Calculated properties

Q: What does GGA-PBEsol give for bcc molybdenum?
A: The average DOS within approximately ±0.2 eV of the Fermi level is 0.626 states/eV per atom, the Fermi-surface average of vF is 7.924 10⁵ m/s, the Voigt–Reuss–Hill shear modulus is 125.1 GPa, the aggregate Young's modulus Y (VRH) is 326.5 GPa, the stiffness matrix element C11 is 488.1 GPa and the stiffness matrix element C12 is 173.2 GPa.
As measured, Mo (Im-3m) has a shear modulus of 126 GPa (bcc), a Young's modulus of 320 GPa (fiber), a C11 of 463 GPa (single crystal, 293 K) and a C12 of 158 GPa (single crystal, 300 K).

Q: What does DFT-LDA give for Fe₂B (diiron boride) (space group I4/mcm, no. 140) (remark: doubtful)?
A: The average DOS within approximately ±0.2 eV of the Fermi level is 1.057 states/eV per atom and the electron spin polarization in an energy window around EF is 18.34 %.

Task: estimate the rSCAN result for Mo₃IrPt₂Si₃ (space group P3m1, no. 156).
Answer: average DOS within approximately ±0.2 eV of the Fermi level 0.388 states/eV per atom

Task: estimate the TPSS result for KLaHfNbO6 (space group F-43m).
Answer: average DOS within approximately ±0.2 eV of the Fermi level 0.246 states/eV per atom

Q: What does DFT-LDA give for WMoP₂I₂ (space group P6̄m2, no. 187)?
A: The average DOS within approximately ±0.2 eV of the Fermi level is 0.582 states/eV per atom.

Task: estimate the GGA-PBEsol result for MoCr₃ (space group Cmmm, no. 65) (uniaxial [010] strain of +1%).
Answer: average DOS within approximately ±0.2 eV of the Fermi level 0.764 states/eV per atom, Fermi-surface average of vF 4.777 10⁵ m/s, E(ε) − E(0) 1.333 meV per atom and longitudinal stress in uniaxial tension (+) or compression (−) 3.266 GPa

Q: What does GGA-PBE give for Ru₇Ir₃ (space group P3m1, no. 156)?
A: The average DOS within approximately ±0.2 eV of the Fermi level is 0.851 states/eV per atom.

Task: estimate the GGA-PBEsol result for SnTiO₂ (space group R3̄m, no. 166) (remark: doubtful).
Answer: average DOS within approximately ±0.2 eV of the Fermi level 0.514 states/eV per atom

Task: estimate the WC result for TiWSi₄ (space group Amm2, no. 38).
Answer: average DOS within approximately ±0.2 eV of the Fermi level 0.565 states/eV per atom

Task: estimate the GGA-PBEsol result for CdZn₂Sn (space group F4̄3m, no. 216) (remark: doubtful: the k-mesh, or the interpolation on it, may be too coarse).
Answer: average DOS within approximately ±0.2 eV of the Fermi level 0.338 states/eV per atom

Task: estimate the DFT-LDA result for MoP (molybdenum phosphide) (space group P6₃/mmc, no. 194) (biaxially strained by -1.5% in the (101̄0) plane).
Answer: average DOS within approximately ±0.2 eV of the Fermi level 0.423 states/eV per atom

Q: What does GFN1-xTB (tight binding) give for TiS₂ (titanium disulfide) (space group P3̄m1, no. 164) (under biaxial strain of +3% in the (0001) plane, other dimensions fixed) (remark: doubtful: it relaxed to a cell whose proportions differ from the given one's by over 8%)?
A: The average DOS within approximately ±0.2 eV of the Fermi level is 0.446 states/eV per atom, the Fermi-surface average of vF is 0.958 10⁵ m/s, the E(ε) − E(0) is 13.00 meV per atom and the average in-plane normal stress (+ tensile, − compressive) is 3.662 GPa.

Q: What does LAK give for La₃ScGe₃ (space group P6̄m2, no. 187) (at 4.5 GPa) (remark: doubtful)?
A: The average DOS within approximately ±0.2 eV of the Fermi level is 0.260 states/eV per atom.

Q: What does GGA-PBE give for Hf₂Ti₂NbN₅ (space group Cm, no. 8) (+2% strain along the [001] axis, no transverse cell relaxation)?
A: The average DOS within approximately ±0.2 eV of the Fermi level is 0.322 states/eV per atom.

Q: What does GGA-PBE give for IrCo₂ (space group P3̄m1, no. 164) (at 10 GPa) (remark: not the ground state)?
A: The average DOS within approximately ±0.2 eV of the Fermi level is 1.277 states/eV per atom, the Fermi-surface average of vF is 3.288 10⁵ m/s, the electron spin polarization in an energy window around EF is -13.78 % and the maximum local spin moment is 1.609 μB.

Q: What does GGA-PBEsol give for Ta₃V₂N₅ (space group Amm2, no. 38)?
A: The average DOS within approximately ±0.2 eV of the Fermi level is 0.108 states/eV per atom.